First-principles data

CaZn2 (Imma, No. 74) | SCAN | lattice constant a: 4.508 angstrom | unit-cell parameter b: 7.291 angstrom | c: 7.375 angstrom; vs observed: a = 4.591, b = 7.337, c = 7.667 Å (on the paper's own axes)
CsMnBr3 (P63/mmc, No. 194) | r²SCAN+rVV10 | calculated lowest direct bandgap: 3.23 eV
2H-MoSe2 | DFT (r2SCAN) | ion-clamped dielectric constant: 12.1; vs observed: electronic permittivity = 17.1 (2H, in the basal plane, infrared reflectivity)
α-Sn (Fd-3m) | r²SCAN+rVV10 | elastic stiffness coefficient c33: 68.8 GPa | elastic stiffness coefficient c44: 33.0 GPa | elastic stiffness coefficient c66: 33.0 GPa; vs observed: C44 = 36.2 GPa (semiconducting form)
Tl2Cd2(SO4)3 (P213) | HSE06, corrected for spin-orbit coupling | calculated lowest direct bandgap: 5.82 eV
ErSi (Cmcm, No. 63) | RPBE | lattice constant a: 4.266 angstrom | unit-cell parameter b: 10.522 angstrom | c: 3.831 angstrom; vs observed: a = 4.19, b = 10.35, c = 3.78 Å (diffraction, on the paper's own axes)
cubic Cs2AgBiCl6 | LAK | G (polycrystalline average): 10.0 GPa | isotropic Young's modulus: 27.0 GPa | Poisson's ratio of a randomly oriented polycrystal: 0.347 | elastic stiffness coefficient c11: 49.5 GPa | elastic stiffness coefficient c12: 19.4 GPa | elastic stiffness coefficient c13: 19.4 GPa; vs observed: C11 = 42.8 GPa (single crystal, 293 K, Brillouin light scattering), C12 = 21.2 GPa (single crystal, 293 K, Brillouin light scattering)
Ni3Sn4 (C2/m, No. 12) | MS2 | lattice constant a: 12.155 angstrom | unit-cell parameter b: 4.070 angstrom | c: 5.234 angstrom | lattice parameter β: 105.64 °; vs observed: a = 12.214, b = 4.06, c = 5.219 Å (diffraction, on the paper's own axes)